DFT-PBE run on TiCu2Al [P4mm] finished: mean atomic volume = 13.9 A^3/atom; vs measured: TiCu2Al (Fm-3m): volume = 13.66 Å³/atom (diffraction)
SevenNet-l3i5 (machine-learned potential) run on HgMgS2 [P3m1] finished: mean atomic volume = 25.1 A^3/atom
MACE-MPA-0 (machine-learned potential) run on cubic Ag2O finished: mean atomic volume = 18.8 A^3/atom; vs measured: volume = 17.98 Å³/atom (diffraction)
DFT-r2SCAN run on β-WSi2, under biaxial strain of -2% in the (11-20) plane finished: mean atomic volume = 13.0 A^3/atom; vs measured: unstrained WSi2 (I4/mmm): volume = 13.48 Å³/atom (diffraction)
rev-vdW-DF2 run on AlZrGeN [P-6m2], pressure: 1.5 GPa finished: mean atomic volume = 18.1 A^3/atom
SevenNet-0 (machine-learned potential) run on HfZrN2 [P4/mmm] finished: mean atomic volume = 12.0 A^3/atom
MACE-MPA-0 (machine-learned potential) run on Hf9W4S [P63/mmc], +2% biaxial strain in the (0001) plane finished: mean atomic volume = 20.3 A^3/atom
DFT-PBEsol run on In7PAs6 [R3] finished: mean atomic volume = 27.8 A^3/atom
DFT-PBE run on Mn2NiAuAs2 [R3m] finished: mean atomic volume = 17.5 A^3/atom
PET-OMat-S (machine-learned potential) run on BaCrSTe [Pmm2] finished: mean atomic volume = 29.5 A^3/atom
DFT-PBEsol run on HfTi2SiO8 [Pmmm], pressure: 7.5 GPa finished: mean atomic volume = 10.0 A^3/atom
PW91 run on MgPbZn3S5 [R3m] finished: mean atomic volume = 23.7 A^3/atom
RPBE run on fcc In finished: mean atomic volume = 28.5 A^3/atom; vs measured: In (I4/mmm): volume = 26.14 Å³/atom (diffraction)
DFT-r2SCAN run on layered hexagonal AlN [P63/mmc], under biaxial strain of -0.75% in the (10-10) plane finished: mean atomic volume = 9.6 A^3/atom; vs measured: unstrained AlN (P63mc): volume = 10.43 Å³/atom (diffraction)
DFT-r2SCAN run on AgCuAl3 [Cm], +1.6% uniaxial strain parallel to [100] finished: mean atomic volume = 15.2 A^3/atom
GFN1-xTB (tight binding) run on Ge7C [Amm2] finished: mean atomic volume = 21.5 A^3/atom
DFT-PBE run on YSc2GaN4 [P4/mmm], under biaxial strain of -1.5% in the (001) plane finished: mean atomic volume = 11.9 A^3/atom
rev-vdW-DF2 run on ZrPtS2Se2 [P3m1] finished: mean atomic volume = 21.8 A^3/atom
DFT-PBE run on CoNiCu2 [Pmm2], +2% uniaxial strain parallel to [100] finished: mean atomic volume = 11.4 A^3/atom
DFT-PBE run on MnMoGe2 [P21], -1% biaxial strain in the (001) plane finished: mean atomic volume = 14.7 A^3/atom
DFT-PBE run on Mg5In [P-62m], -1.5% uniaxial strain along [0001] finished: mean atomic volume = 22.8 A^3/atom
MACE-MPA-0 (machine-learned potential) run on MgCdSiGeO6 [R3] finished: mean atomic volume = 10.4 A^3/atom
DFT-r2SCAN run on InAlSb2 [P3m1] finished: mean atomic volume = 32.3 A^3/atom
PET-OMat-S (machine-learned potential) run on Al4NP2As [R3m] finished: mean atomic volume = 18.7 A^3/atom